DFT results

formula; symmetry; system; functional; remark; result; lab value
MnGaGe; P4/nmm, tetragonal; -; HSE06 hybrid DFT; without LO-TO splitting; highest optical phonon frequency at Γ 241 cm⁻¹; -
CrB-type TiB; -; -; DFT (PBEsol); without LO-TO splitting; highest optical phonon frequency at Γ 762 cm⁻¹; -
SrAuCuSi2; I-4m2, tetragonal; -0.8% uniaxial strain along [001]; MS2; -; density of states within about 0.2 eV of the Fermi energy 0.307 states/eV per atom; -
Li5CuO4; C2/m, monoclinic; -1.5% biaxial strain in the (100) plane; DFT (PBEsol); -; frequency of the lowest Γ-point optical mode (negative values denote imaginary frequencies) 244.0 cm⁻¹; -
CuGaC4N4; P-43m, cubic; +1.5% uniaxial strain along [111], other dimensions held; DFT (PBEsol); -; total (electronic + ionic) dielectric constant 3.4; -
ScHfZr2; P4/mmm, tetragonal; -; DFT-LDA; -; "density of states within about 0.2 eV of the Fermi energy 1.413 states/eV per atom; ⟨vF⟩ 3.491 10⁵ m/s"; -
Cu2Te2S; C2/m, monoclinic; -3% biaxial strain in the (001) plane; vdW-DF-cx; -; "density of states within about 0.2 eV of the Fermi energy 0.552 states/eV per atom; strain energy Es 2.518 meV atom⁻¹; average in-plane stress (σxx + σyy)/2 (tensile > 0) -0.273 GPa"; -
2H-Si; -; +1% uniaxial strain along [0001], other dimensions held; DFT-LDA; -; calculated bandgap energy 0.33 eV; unstrained Si (4-layer polytype, P63/mmc): band gap 1.2 eV (optical transmission)
ScInAl2N4; P-4m2; -; DFT (PBEsol); -; K0 168 GPa; -
CoMn3B2; Fmm2, orthorhombic; -; HSE06 hybrid DFT; -; "density of states within about 0.2 eV of the Fermi energy 0.162 states/eV per atom; spin polarization P close to the Fermi level 40.86 %; maximum spin magnetic moment on a single atom 3.637 Bohr magnetons"; -
SrO4Br2; Ccce, orthorhombic; on the lattice of SrO4Cl2; r2SCAN+D3(BJ); -; calculated bandgap energy 1.82 eV; -
NaMg2AlTe4; I-42m, tetragonal; -; r2SCAN meta-GGA; -; "κl,avg (300 K) 3.154 W m⁻¹ K⁻¹; κL (⊥ c, 300 K) 3.149 W m⁻¹ K⁻¹; κL along the c axis at 300 K 3.164 W m⁻¹ K⁻¹; κl,avg (300 K, no isotope scattering) 3.223 W m⁻¹ K⁻¹"; -
CsVCl6; F-43m, cubic; -; r2SCAN meta-GGA; -; formation enthalpy -1.49 eV atom⁻¹; -
HfRhCo4; F-43m; -; r2SCAN+rVV10; -; "density of states within about 0.2 eV of the Fermi energy 0.864 states/eV per atom; spin polarization P close to the Fermi level -54.78 %; maximum spin magnetic moment on a single atom 1.825 Bohr magnetons"; -
YBiO2F2; P-4m2, tetragonal; -; DD-r2SCANH; -; "calculated minimum direct energy gap 5.164 eV; median photon energy hν for optical transitions 9.294 eV"; -
MgLa2SiO6; R-3, rhombohedral; -; LDA+U; -; "frequency of the lowest Γ-point optical mode (negative values denote imaginary frequencies) 37.41 cm⁻¹; mean electronic dielectric constant ε∞ 4.728; mean long-wavelength refractive index 2.174; Δn (ne − no) -0.019"; -